Calculated properties

Formula; Space group; Case; measured; Functional; Remark; Result
MgAl2SiAs4; Cmcm; -; -; G0W0 with spin-orbit coupling; -; calculated band gap 2.2 eV
Se2S; P21/c; temperature: 900, bands: hse06, carriers: electrons, doping: 19; -; strained cells' levels (r2SCAN, without spin-orbit coupling); -; electrons' deformation potential 1.1 eV
CsZnInAs2(100) surface; C2/m; -; -; r2SCAN+rVV10; -; ionization potential 1.8 eV
Na2PtIn; P63/mmc; -; -; r²SCAN; -; net moment 0.0 μB per atom
Mg2Mn(CN2)3; C2/m; -; -; r²SCAN; -; "shear modulus 32 GPa; Young's modulus 87 GPa"
In2Te4S; P-1; -; -; r2SCAN+rVV10; -; net moment 0.0 μB per atom
MnOs2Al3Ge2; P4/mmm; -; -; r²SCAN; -; net moment 0.0 μB per atom
alpha-tellurium(IV) oxide; -; -; optical gap = 3.75 eV (α); HSE; -; calculated band gap 4.2 eV
TaPdPt2; P21/m; -; -; r²SCAN; -; bulk modulus 269 GPa
BiScTe; P4/nmm; -; -; r2SCAN+rVV10; -; bulk modulus 47 GPa
Mg4P6N12Te; P63mc; -; -; r²SCAN; -; energy of formation -0.8 eV per atom
La2O3; Cmc21; -; La2O3 (P-3m1): highest zone-centre phonon = 408 cm⁻¹ (single crystal, Raman spectroscopy); HSE; -; highest vibration at Γ, without the longitudinal shift, in HSE06 559 cm⁻¹
PbBi(OH)Te2·2H2O; Cm; -; -; optB86b-vdW; -; volume 18 Å³ per atom
Ba2Th3N4; P-3m1; -; -; r²SCAN; -; volume 22 Å³ per atom
FeGaRh2O6; R3; -; -; r2SCAN+U with independent particles and r2SCAN+U's gap, at long wavelengths; -; "long-wave birefringence by independent particles 0.045; long-wave refractive index by independent particles 2.87"
Mg30NiCrO32; P4/mmm; -; -; r2SCAN+U; the magnetic order is undecided; "largest atomic moment 3.17 μB; magnetisation 0.12 T; lead of parallel spins over the best other order 0.0 meV per magnetic atom"
AgSe; Pbca; -; -; r²SCAN; -; bulk modulus 53 GPa
lanthanum monophosphide; P63/mmc; -; LaP (Fm-3m): density = 5.22 g/cm³, cohesive energy = 1050 kJ/mol (heats of formation); r²SCAN; -; "density 4.97 g/cm³; cohesive energy 5.37 eV/atom"
La3Al2O7; I4/mmm; -; -; r2SCAN+rVV10; -; contrast of the reflectance between polarisations at 633 nm 9 points
Ni2In2O7; Fd-3m; temperature: 900, bands: hse06, carriers: electrons, doping: 19; -; strained cells' levels (r2SCAN, without spin-orbit coupling); -; electrons' deformation potential 3.1 eV
NaBaBr3(011) surface; Cmcm; -; -; r²SCAN; perhaps lowered by a distortion; surface energy 0.2 J/m²
ScCu2Si2(102) surface; I4/mmm; -; -; r²SCAN; -; work function 3.9 eV
Mg13HgSi7; R3; -; -; r²SCAN; -; "density 2.66 g/cm³; energy above competing phases 35 meV/atom; cohesive energy 2.80 eV/atom"
GdAu3O6; P-1; -; -; r²SCAN; -; volume 14 Å³ per atom